crystal & symmetry & case & observed & functional & remark & result \\
\hline
α-ZrSi & Pnma & - & - & PBEsol & - & longest center-to-vertex distance in the Si coordination polyhedron 2.902 angstrom \\
Cr1 Cu1 S4 Sn1 & Imma & [100], [001] shear strain component = +1.5% & - & PBEsol+U & - & maximum local spin moment 3.123 Bohr magnetons \\
La3 N1 Pb1 & Pm$\bar{3}$m & at 1 GPa & - & LDA & - & DOS within ~0.2 eV of E$_{F}$ 0.592 states/eV per atom \\
S1 Te1 W1 & R3m & [0001], [1$\bar{1}$00] shear strain component = +2.25% & - & GW (G0W0 from PBE) & - & computed smallest valence-to-conduction band gap at the same k-point 2.071 eV \\
Cd1 Mg1 O3 Zn1 & P3m1 & -0.75% uniaxial deformation along [1$\bar{1}$00] & - & CHGNet 0.3.0 (machine-learned potential) & without LO-TO splitting & top zone-centre optical mode 517 cm-1 \\
Al3 Fe1 La4 O12 & Im$\bar{3}$m & under biaxial strain of -1.2% in the (001) plane & - & PBE & - & volume per atom 11.0 Å³ per atom \\
Ba2AlTaO6 & P4/mmm & +2% biaxial strain in the (001) plane & - & PBEsol & - & E(ε) − E(0) 10.27 meV/atom; average in-plane stress (tensile positive) 6.387 GPa \\
Ti2N2O & Cmc21 & +2% uniaxial strain along [100] & - & PET-OMat-S (machine-learned potential) & - & volume per atom 16.6 Å³ per atom \\
O2 Si1 & Ima2 & - & O2 Si1 (P3121): volume = 12.62 Å³/atom (diffraction) & PBEsol & - & volume per atom 18.2 Å³ per atom \\
NiAuSn8 & C222 & -1% biaxial strain in the (001) plane & - & LDA & - & volume per atom 22.5 Å³ per atom \\
Cr1 H1 V1 & Cm & under biaxial strain of +3% in the (001) plane & - & PBE & - & DOS within ~0.2 eV of E$_{F}$ 0.627 states/eV per atom; Fermi-surface average of v$_{F}$ 2.927 10⁵ m/s; E(ε) − E(0) 14.36 meV/atom; average in-plane stress (tensile positive) 8.463 GPa \\
Li1 Nb1 O3 & P2$_{1}$/c & -0.75% uniaxial deformation along [100] & unstrained Li1 Nb1 O3 (R3c): volume = 10.55 Å³/atom (diffraction) & PBEsol & - & volume per atom 11.9 Å³ per atom \\
Ga1 N6 Sc3 Y2 & Cm & - & - & MACE-MPA-0+D3(BJ) (machine-learned potential) & - & bulk elastic modulus 168 GPa \\
Ge3 Sr1 Ti1 Zn6 & P$\bar{6}$ & - & - & PET-MAD-S 1.6 (machine-learned potential) & - & volume per atom 17.4 Å³ per atom \\
Ca7 Ni1 O12 Pt2 & R32 & - & - & PBE+U & - & maximum local spin moment 1.770 Bohr magnetons \\
O2 Sn1 Zn1 & P4/nmm & - & - & rev-vdW-DF2 & - & effective mass of electrons 0.37 m0 \\
C1 Si1 Ta1 V1 & R3m & - & - & PET-OMAD-S (machine-learned potential) & - & lowest optical phonon frequency at Γ (imaginary shown as negative) 137.9 cm-1 \\
InAlO3 & R3m & - & - & MACE-MPA-0+D3(BJ) (machine-learned potential) & - & lowest optical phonon frequency at Γ (imaginary shown as negative) 60.43 cm-1 \\
gamma-TiAl & - & cell parameters taken from TiGa & unstrained TiAl (phase not stated): band gap = 0 eV (metallic, no gap) & rSCAN & - & computed band gap 0.00 eV \\
Th2N2BrCl & P21/m & +3% biaxial strain in the (001) plane, other dimensions held & - & r²SCAN+rVV10 & - & E(ε) − E(0) 18.73 meV/atom; average in-plane stress (tensile positive) 4.546 GPa \\
As1 Br1 Ca1 Sr1 & P4/mmm & - & - & PBEsol & - & lowest optical phonon frequency at Γ (imaginary shown as negative) 50.24 cm-1 \\
aphthitalite (K$_{3}$NaS$_{2}$O$_{8}$) & - & - & - & PBEsol & - & effective mass of electrons 0.51 m0 \\
SrAu5 & P6/mmm & - & volume = 21.10 Å³/atom (diffraction) & r2SCAN & - & volume per atom 21.3 Å³ per atom \\
Ag6BiSbSe6 & R3 & - & - & PBE & - & harmonic average of the effective mass of holes over crystal directions 0.474 m0 \\
Ge3 Ni2 Pd2 Si1 & Pm & - & - & PW91 & - & DOS within ~0.2 eV of E$_{F}$ 0.345 states/eV per atom \\
CoMnV2O7 & C2 & - & - & PBEsol & - & volume per atom 11.7 Å³ per atom \\
SbVSe4 & P-6m2 & -2% biaxial strain in the (0001) plane & - & LDA & - & net spin moment 0.14 μB per atom \\
F2 H4 N2 Sn1 & C2/m & [001], [010] shear strain component = +1.5% & - & r²SCAN+D3(BJ) & - & E(ε) − E(0) 0.041 meV/atom; τ 0.117 GPa \\
Mo1 N2 Ti1 & P4/mmm & - & - & PBEsol & - & D$_{calc}$ 7.434 g/cm³; average nearest-neighbor distance ⟨d$_{NN}$⟩ 2.124 angstrom; lattice parameter a 3.003 angstrom; c lattice constant 4.256 angstrom; avg. NN distance at the Ti site (6 neighbors) 2.125 angstrom \\
N5 Sc4 Y1 & Immm & - & - & PBEsol & - & computed band gap 0.00 eV \\
Na2 O3 Zn2 & P2$_{1}$/c & -3.6% biaxial strain in (100), no Poisson relaxation & - & r2SCAN & - & average nearest-neighbor distance ⟨d$_{NN}$⟩ 2.000 angstrom; shortest Zn nearest-neighbour distance 1.913 angstrom; longest center-to-vertex distance in the Zn coordination polyhedron 2.007 angstrom \\
InS & Fm-3m & on the lattice of InSe & - & LDA & - & DOS within ~0.2 eV of E$_{F}$ 0.541 states/eV per atom \\